## cubic Co7Ag [No. 225]
DFT (r2SCAN) results
ρ_calc: 9.258 g/cm3
mean nearest-neighbour distance: 2.546 Å
cell length a: 7.201 Å
mean Ag-site bond distance (CN = 12): 2.546 Å

## TaAl2 [Cmmm]
DFT (r2SCAN) results
ΔH_f: -0.3 eV atom⁻¹

## MgTlBiCl6 [P312], +1.2% biaxial strain in the (11-20) plane
hybrid DFT (HSE06) results
computed minimum direct energy gap: 4.605 eV
strain energy: 0.604 meV/atom
mean in-plane stress (negative in compression): 0.246 GPa

## hexagonal Mg3AgAl3Ge2 [No. 189]
revTPSS results
electronic density of states near the Fermi level (within about 0.2 eV): 0.307 states/eV per atom

## BaCa3Se4 [Cmmm]
DSH results
computed minimum direct energy gap: 3.508 eV

## tetragonal LiCuInGaTe4 [No. 82]
WC results
remark: doubtful: it includes the strain energy of another functional's geometry
mixing energy relative to Cu2InGaTe4 and Li2InGaTe4 in the I-4 structure: 9.423 meV/atom

## CuAu-ordered copper aluminum selenide
r2SCAN+D3(BJ) results
volume: 21 Å³ per atom
observed: CuAlSe2 (I-42d): volume 21.54 Å³/atom (diffraction)

## orthorhombic TiTa2C2 [No. 71]
WC results
ΔH_f: -0.7 eV atom⁻¹

## A15 V3Au [No. 223], under biaxial strain of +1.2% in the (001) plane
DFT (r2SCAN) results
computed band gap E_g: 0.0 eV
observed: unstrained V3Au (A15, Pm-3n): band gap 0 eV (a metal, no gap)

## Sc4Te3SeS3 [C2]
DFT (r2SCAN) results
ΔH_f: -1.7 eV atom⁻¹

## 3R-Lu2CCl2, external pressure of 4.5 GPa
rVV10 results
volume: 19 Å³ per atom

## tetragonal MgZnGe2P4 [No. 82]
DFT (r2SCAN) results
harmonic mean of the directional hole effective masses: 0.265 m₀